compound  space group  case  experiment  theory  remark  result
U2PtC2  I4/mmm, tetragonal  -  band gap 0 eV (a metal, no gap)  MVS  -  computed band gap 0.00 eV
V8N  P42/mnm  -  -  PBEsol  -  formation energy from the elements -0.38 eV per atom
La2RhAs2  P63/mmc  (11-20) surface, 6.4 Å film  -  HSE06  -  E_vac − EF 3.56 eV
BaSrCuSb  F-43m  -  -  PBEsol  -  energy at which optical absorption first reaches 10 per micrometre 0.562 eV; spectral reflectance at 589 nm 49.48 %; RI at 589 nm 3.576; Im(ñ) at 589 nm 2.716; RI at 193 nm 0.753; Im(ñ) at 193 nm 1.585
BaIr2PdGa4  R-3m, rhombohedral  (11-20) face, 8.5 Å slab  -  r2SCAN  doubtful  DOS within ~0.2 eV of EF 0.491 states/eV per atom
PtPd2Te3Se3  P3m1, trigonal  (11-20) face, 7.8 Å slab  -  r2SCAN  -  E_vac − EF 4.91 eV
Hf3PtAl3Ge2  P-62m  (10-10) surface, 11.7 Å film  -  PBEsol  -  E_surf 1.48 J m-2
La3Pt2Cu4  C2/m, monoclinic  (001) face, 8.0 Å slab  -  WC  -  E_surf 1.25 J m-2
MgSc2Se  R-3m, rhombohedral  (11-20) face, 5.4 Å slab  -  vdW-DF2  doubtful: it includes the strain energy of another functional's geometry  E_surf 0.79 J m-2
Sc8GeAs5  I-4, tetragonal  lutetium incorporated on the scandium sublattice (site 2 of 2), 1-in-16 replacement  -  HSE06  -  ΔE_sub 0.17 eV
Ca2Ga2O5  Ima2  Mn substituting for Ca, 1 in 8  -  vdW-DF2  -  net spin magnetisation per cell 5 μB; maximum site-projected spin moment 4.439 μB
Zr2AlC  R-3m  (11-20) surface, 4.9 Å film  -  r2SCAN  -  average nearest-neighbor distance 2.359 angstrom; slab thickness between the outermost nuclei 3.163 angstrom; separation of the closest pair of atoms 2.172 angstrom
CaGa2SiN4  I-42m, tetragonal  (100) face, 7.4 Å slab  -  LDA  -  IP 5.52 eV
CaMg8Y3  P3m1  neutral Y vacancy (next to 12 Mg and 4 Y), 36-atom cell  -  OFR2  -  DOS within ~0.4 eV of EF 0.908 states/eV per atom
SrCa4Bi2O2  Pmm2  -  -  r2SCAN  -  formation energy from the elements -1.99 eV per atom
alpha-copper(II) orthovanadate  P-1, triclinic  tungsten incorporated on the vanadium sublattice, 1-in-4 replacement  -  HISS  -  computed HOMO-LUMO gap 1.063 eV; net spin magnetisation per cell 5 μB; maximum site-projected spin moment 0.808 μB
CdZn2S2Se  P63mc, hexagonal  (10-10) face, 6.8 Å slab  -  HSE06  -  E_surf 0.32 J m-2
Sc2NiAs  Amm2, orthorhombic  (010) face, 7.3 Å slab  -  r²SCAN+rVV10  -  E_vac − EF 3.70 eV
Ti2AgAl3  P3m1  Hf substituting for Ti (site 2 of 2), 1 in 8  -  HSE06  -  ΔE_sub 0.24 eV
Ta5Mn4Fe  P4/mmm, tetragonal  (110) face, 6.4 Å slab  -  r2SCAN  -  DOS within ~0.2 eV of EF 0.721 states/eV per atom; electron spin polarization in an energy window around EF -34.25 %; maximum site-projected spin moment 2.829 μB
dihafnium nitride (Hf2N)  Pnnm, orthorhombic  (010) face, 13.6 Å slab  -  optB88-vdW  doubtful: it includes the strain energy of another functional's geometry  E_surf 2.70 J m-2
SrRuPF  P4/nmm  (100) surface, 8.0 Å film  -  PBEsol  -  DOS within ~0.2 eV of EF 0.346 states/eV per atom
CsRbPdSe2  Imm2  (010) surface, 11.4 Å film  -  HSE06  -  IP 4.46 eV
YHfPt4Ga2  P-6m2  -  -  r2SCAN  -  average volume per atom 17.9 Å3/atom